Computed values

- D03 triiron aluminide, +2% biaxial strain in the (111) plane: r2SCAN meta-GGA net magnetic moment 1.89 μB/atom; vs measured: unstrained Fe3Al (Fm-3m): saturation moment per atom = 1.3 μB
- UIrAl (space group P-62m): DFT-LDA net magnetic moment 0.46 μB/atom; vs measured: saturation moment per atom = 0.32 μB (magnetization)